Compound & Symmetry & Case & Functional & Remark & Result & lab value \\
\hline
KTaAs2 & I-42d & - & HISS & - & calculated energy gap 1.24 eV & - \\
cubic PdCu$_4$Sb & F$\bar{4}$3m & [001], [110] shear strain component = +1.12% & PET-OMAD-S (machine-learned potential) & - & wavenumber of the lowest-lying optical phonon at the Brillouin zone centre (negative if imaginary) 12.12 cm-1 & - \\
tetragonal Ti$_4$IrAg & P4/mmm & - & HSE & - & wavenumber of the lowest-lying optical phonon at the Brillouin zone centre (negative if imaginary) 86.60 cm-1 & - \\
Li3Tl & Fm-3m & at 3 GPa & HSEsol & - & calculated energy gap 0.00 eV & - \\
tetragonal Ti$_2$MoB$_2$ & P4/mbm & - & PET-MAD-S 1.6 (machine-learned potential) & - & volume per atom 11.6 A^3/atom & - \\
trigonal GaAlNAs & P3m1 & 3 GPa & LDA+SOC & - & electronic DOS in a window of about ±0.2 eV centered on the Fermi energy 0.142 states/eV per atom & - \\
tetragonal CsNaS & P4/nmm & - & DD-PBE0 & - & calculated lowest direct band-gap energy E$_{dir}$ 4.293 eV & - \\
beta1-Cu3Al & Fm-3m & - & mBEEF & - & volume per atom 12.0 A^3/atom & - \\
CSi9 & I-4 & - & GFN1-xTB (tight binding) & - & Θ$_D$ (elastic) 604.8 K & - \\
monoclinic Rb$_2$CAs$_2$ & C2/m & - & r²SCAN & doubtful & electron band mass 1.29 m_e & - \\
rhombohedral ordered Ga$_{0.8}$Al$_{0.2}$P$_{0.6}$As$_{0.4}$ & R3m & -1.5% biaxial strain parallel to (10$\bar{1}$0) & GGA-PBEsol & without LO-TO splitting & highest phonon wavenumber at q = 0 (without LO–TO splitting) 434 cm-1 & - \\
trigonal Th$_2$NAsO & P3m1 & +1.5% biaxial strain parallel to (0001) & HSE & - & calculated energy gap 1.65 eV & - \\
Sr3SnSe4 & Cmmm & - & GGA-PBEsol & - & volume per atom 29.2 A^3/atom & - \\
fcc zinc & - & - & HISS & - & electronic DOS in a window of about ±0.2 eV centered on the Fermi energy 0.279 states/eV per atom & - \\
L12 MnZn$_3$ & - & - & LDA & not the ground state; doubtful & volume per atom 12.2 A^3/atom & volume 14.38 Å³/atom (diffraction) \\
SnPbTi2O6 & I4mm & - & LDA+U & - & m$_h$* (harmonic average over directions) 0.616 m_e & - \\
rhombohedral ordered AlP$_{0.4}$As$_{0.4}$Sb$_{0.2}$ & R3m & - & MACE-MPA-0 (machine-learned potential) & - & elastic stiffness coefficient c$_{44}$ 30.85 GPa; Poisson's ratio (Hill) 0.314; hardness (Vickers, empirical estimate) 5.124 GPa; v$_L$ (polycrystal) 6.114 km/s; isotropic aggregate V$_S$ 3.186 km/s; Θ$_D$ (elastic) 371.8 K & - \\
PdPt3B2 & Pm & - & GGA-PBEsol & - & volume per atom 12.8 A^3/atom & - \\
rhombohedral FrKI$_2$ & R$\bar{3}$m & - & TPSS & - & volume per atom 55.7 A^3/atom & - \\
rhombohedral Cs$_2$TeN$_2$ & R$\bar{3}$m & - & WC & - & formation energy -0.63 eV/atom & - \\
rhombohedral nickel selenide & R$\bar{3}$m & constrained to the NiTe lattice & BEEF-vdW & - & wavenumber of the lowest-lying optical phonon at the Brillouin zone centre (negative if imaginary) 81.84 cm-1 & - \\
tetragonal WRuAl$_2$ & I4/mmm & - & SOGGA & - & volume per atom 14.4 A^3/atom & - \\
tetragonal Ca$_3$GaN$_3$ & P4/mmm & - & GGA-PBEsol & - & incompressibility 78 GPa & - \\
monoclinic Pb$_2$TeSe$_6$ & C2/m & - & LDA & - & volume per atom 25.7 A^3/atom & - \\
tetragonal Ti$_2$ZrNi & P4/mmm & - & r²SCAN & - & wavenumber of the lowest-lying optical phonon at the Brillouin zone centre (negative if imaginary) 130.9 cm-1 & - \\
monoclinic nickel tungstate & - & -3% biaxial strain parallel to (100) & HSE & not the ground state & wavenumber of the lowest-lying optical phonon at the Brillouin zone centre (negative if imaginary) 103.9 cm-1 & - \\
orthorhombic Ti$_4$Ru$_3$Ag & Pmmm & - & PET-OMat-S (machine-learned potential) & - & G$_{Hill}$ 56.01 GPa; Young's modulus (Voigt–Reuss–Hill average) 152.0 GPa; Poisson's ratio (Hill) 0.357; v$_L$ (polycrystal) 5.536 km/s; isotropic aggregate V$_S$ 2.612 km/s; Θ$_D$ (elastic) 353.0 K & - \\
monoclinic potassium fluoroselenite & P2$_1$/m & +0.8% [100] uniaxial strain & OFR2 & - & volume per atom 17.8 A^3/atom & - \\
monoclinic ordered Hf$_{0.25}$Zr$_{0.5}$Ti$_{0.25}$O$_2$ & Pm & - & HISS & - & calculated energy gap 5.90 eV & - \\
tetragonal CaFe$_2$Si$_2$ & I4/mmm & -2% [100] uniaxial strain & TPSS & - & magnetic moment 0.64 μ_B/atom & - \\
monoclinic HfO2 & P21/c & -1.2% uniaxial strain along [100] & TASK & - & calculated lowest direct band-gap energy E$_{dir}$ 5.585 eV & unstrained HfO2 (monoclinic, P21/c): smallest direct gap 5.61 eV (powder, 300 K, diffuse reflectance) \\
Ga5AlAs6 & C222 & - & HSE & - & volume per atom 22.9 A^3/atom & - \\